First-principles data

With r2SCAN+rVV10, we obtain for La8SnSb5 (space group I-4) a mean Bader basin volume (La) of 25.7 Å³, a mean Bader basin volume (Sn) of 41.9 Å³ and a mean Bader basin volume (Sb) of 41.6 Å³.
With DFT (r2SCAN), we obtain for LaMg8Al4 (space group I4/mmm) a mean Bader charge (La) of 1.09 e and a mean Bader charge (Al) of -2.52 e.
With r2SCAN+U, we obtain for Bi2MgVO6 (space group P21/c) an energy above hull of 54 meV/atom, a density of 8.09 g/cm³ and a formation energy with spin-orbit coupling of -1.942 eV/atom.
With DFT (r2SCAN), we obtain for AlTa4S8 (space group P63/mmc) a mean Bader basin volume (Al) of 4.7 Å³, a mean Bader basin volume (Ta) of 13.2 Å³ and a mean Bader basin volume (S) of 21.9 Å³.
With DFT (r2SCAN), we obtain for CuAuAl4 (space group P4/mmm) a colour CIELAB (L*) of 65, a colour CIELAB (a*) of 6, a colour CIELAB (b*) of -21 and a colour CIELAB (C*) of 22.
Calculations on LiRhSnO4 (space group Imma) with DFT (r2SCAN) yield an electrons per atom (filled shells, O 2p) of 5.0 and a band centre from the valence band top (filled shells, O 2p) of -3.99 eV.
With DFT (r2SCAN), we obtain for Hf2NiGa3 (space group Cm) an elastic constant (C11) of 256 GPa, an elastic constant (C12) of 103 GPa, an elastic constant (C13) of 64.8 GPa, an elastic constant (C22) of 216 GPa, an elastic constant (C23) of 114 GPa and an elastic constant (C33) of 235 GPa.
Calculations on Hf3Pd3Al2 (space group P63/mcm) with DFT (r2SCAN) yield a unscreened plasma energy of free electrons of 2.79 eV, a least unscreened plasma energy over polarisations of 2.32 eV, a lowest plasmon of 15.71 eV, a sunlight absorbed by an opaque piece of 43 %, a daylight through a 10 nm film of 18 % and a width of hyperbolic range of 0.00 eV.
Calculations on UHO (space group F-43m) with DFT (r2SCAN) yield a nearest neighbours (U–H) of 2.37 Å and a nearest neighbours (U–O) of 2.37 Å.
With DFT (r2SCAN), we obtain for Sr2MgPd3Ga4 (space group P-4m2) a volume of 21 Å³/atom.
Calculations on PaSeSBr (space group P3m1) with r2SCAN+rVV10 yield a formation energy of -1.5 eV/atom.
With r2SCAN+rVV10, we obtain for HgSn3SbAs (space group P21/m) a volume of 26 Å³/atom.
Calculations on CeNi9Si2 (space group I41/amd) with DFT (r2SCAN) yield a states at the Fermi level per eV per atom of its element (Ce 5d) of 0.37, a states at the Fermi level per eV per atom of its element (Ce 4f) of 1.03, a states at the Fermi level per eV per atom of its element (Ni 3d) of 0.46 and a states at the Fermi level per eV per atom of its element (Si 3p) of 0.20.
Calculations on FeIr2Pt (space group I-4m2) with DFT (r2SCAN) yield an interband ε2 (0.5 eV) of 101, an interband ε2 (0.75 eV) of 77, an interband ε2 (1 eV) of 63, an interband ε2 (1.25 eV) of 50, an interband ε2 (1.5 eV) of 48 and an interband ε2 (2 eV) of 45.
With DFT (r2SCAN), we obtain for the 155Gd nuclear gamma resonance (NGR) spectrum of Gd2Ru3Ge5 (space group Ibam) an isomer shift against a source in SmPd3 (Gd) of 0.57 mm/s, a quadrupole coupling (Gd) of 2.98 mm/s, a field gradient Vzz (Gd) of 6.78 ×10²¹ V/m² and a field gradient's asymmetry (Gd) of 0.36.
Calculations on LaMgCoGa2 (space group P4/mmm) with DFT (r2SCAN) yield a plasma frequency of 1.66 eV, a rms Fermi velocity of 3.56 ×10⁵ m/s, a resistivity times mean free path of 70.5 ×10⁻¹⁶ Ω m², a lowest plasma frequency of 1.50 eV, a highest plasma frequency of 1.74 eV and a resistivity times mean free path along best axis of 59.2 ×10⁻¹⁶ Ω m².
Calculations on MnGaSe3 (space group Cmc21) with r2SCAN+rVV10 yield a calculated band gap of 0.0 eV.
Calculations on Na2Hf(OH)6 (space group R-3) with r2SCAN+rVV10 yield an electrons per atom (filled shells, Hf 5d) of 1.7, a band centre from the valence band top (filled shells, Hf 5d) of -2.99 eV, an electrons per atom (filled shells, O 2p) of 5.1, a band centre from the valence band top (filled shells, O 2p) of -2.00 eV, an electrons per atom (filled shells, H 1s) of 0.3 and a band centre from the valence band top (filled shells, H 1s) of -4.96 eV.
Calculations on LaZnGeF (space group P4/nmm) with DFT (r2SCAN) yield a field gradient Vzz (F) of 0.69 ×10²¹ V/m² and a field gradient's asymmetry (F) of 0.00.
With r2SCAN + SOC, we obtain for C12H13N3O3 (space group P-1) a r2SCAN gap with the coupling of 1.74 eV.
Calculations on KGaTi2O6 (space group C2/c) with DFT (r2SCAN) yield a volume of 15 Å³/atom.
Calculations on the 121Sb Mössbauer spectrum of Sr2SnSb2 (space group P4/mbm) with r2SCAN+rVV10 yield an isomer shift against InSb (Sb) of -0.59 mm/s, a quadrupole coupling (Sb) of 13.36 mm/s, a field gradient Vzz (Sb) of -30.5 ×10²¹ V/m² and a field gradient's asymmetry (Sb) of 0.64.
Calculations on LaMnC (space group P4/nmm) with r2SCAN+rVV10 yield a colour CIELAB (L*) of 75, a colour CIELAB (a*) of 4, a colour CIELAB (b*) of 5 and a colour CIELAB (C*) of 7.
With DFT (r2SCAN), we obtain for CaN (space group C2/m) a shear modulus of 37.2 GPa, a Young's modulus of 91.4 GPa, a Poisson ratio of 0.23, a density of 2.56 g/cm³, a hydrostatic bulk modulus of 52.7 GPa and a universal anisotropy index of 0.80.
With DFT (r2SCAN), we obtain for Cu6Sn5 (space group C2/c) a bulk modulus of 94 GPa. When it is measured, the bulk modulus is 84.4 GPa (ultrasonic pulse-echo).
With DFT (r2SCAN), we obtain for VMnRu2 (space group Fm-3m) a site moments (V) of 0.44 μB and a site moments (Mn) of 3.56 μB.
Calculations on RbTlNiBr4 (space group P21/m) with hybrid DFT (HSE06) yield a sizes of the largest moments within atomic spheres (Ni) of 1.65 μB.
With r2SCAN+rVV10, we obtain for C14H20CuN4O12Zn (space group P-1) a magnetisation of 0.025 T.
With r2SCAN+rVV10 shifted to the HSE06 gap, we obtain for Rb2PbO2 (space group P-1) a refractive index at 589 nm (at 34° from b) of 2.01, a refractive index at 589 nm (at 50° from c) of 2.03 and a refractive index at 589 nm (at 28° from a) of 2.10.
Calculations on Cs3GaBr4 (space group Pmn21) with r2SCAN+rVV10 yield an electrons per atom (filled shells, Cs 5p) of 6.0, a band centre from the valence band top (filled shells, Cs 5p) of -7.57 eV, an electrons per atom (filled shells, Ga 4s) of 1.9, a band centre from the valence band top (filled shells, Ga 4s) of -3.02 eV, an electrons per atom (filled shells, Ga 4p) of 1.0 and an electrons per atom (filled shells, Br 4p) of 5.7.
With r2SCAN+rVV10, we obtain for SrTcCl6 (space group R-3) an energy above hull of 25 meV/atom, a cohesive energy of 3.78 eV/atom and a density of 3.17 g/cm³.
With r2SCAN+U, we obtain for NiGaAtO6 (space group P-31c) a net magnetic moment of 0.0 μB/atom.